Task: estimate the PBEsol+SOC result for PtAu<sub>3</sub> in P4/mmm.
Answer: density of states N(E) averaged over approximately E<sub>F</sub> ± 0.2 eV 0.478 states/eV per atom and mean magnitude of the group velocity on the Fermi surface 6.720 10⁵ m/s

Q: What does HSE give for InGaAlAs<sub>3</sub> in C222<sub>1</sub>?
A: The ΔH<sub>f</sub> is -0.47 eV per atom.

Task: estimate the GGA-PBEsol result for Hf3Rh6Zn2Ga in Immm.
Answer: volume 14.9 Å³/atom

Task: estimate the GGA-PBEsol result for Ga<sub>3</sub>AlP<sub>4</sub> in P-43m.
Answer: volume 20.2 Å³/atom

Task: estimate the B3PW91 result for MgHg<sub>3</sub>S<sub>2</sub>Te<sub>2</sub> in R3m ((0001)-plane biaxial strain: +2%).
Answer: calculated smallest direct gap 0.348 eV

Experimentally, Sc (P63/mmc) has a volume of 24.97 Å³/atom (diffraction).
Q: What does PET-OMAD-S (machine-learned potential) give for hcp Sc?
A: The volume is 23.6 Å³/atom.

Task: estimate the HSE result for LaPtGe<sub>2</sub>Al in I4mm.
Answer: bulk modulus B 106 GPa

Q: What does GGA-PBEsol give for Nb<sub>4</sub>TiN<sub>5</sub> in Amm2?
A: The density of states N(E) averaged over approximately E<sub>F</sub> ± 0.2 eV is 0.389 states/eV per atom, the polycrystalline shear modulus in the Voigt-Reuss-Hill approximation is 209.0 GPa, the isotropic Young's modulus in the Voigt–Reuss–Hill (VRH) scheme is 515.5 GPa, the Voigt-Reuss-Hill Poisson ratio ν<sub>VRH</sub> is 0.233, the polycrystalline longitudinal elastic wave velocity v<sub>l</sub> is 8.775 km/s and the polycrystalline transverse sound velocity is 5.176 km/s.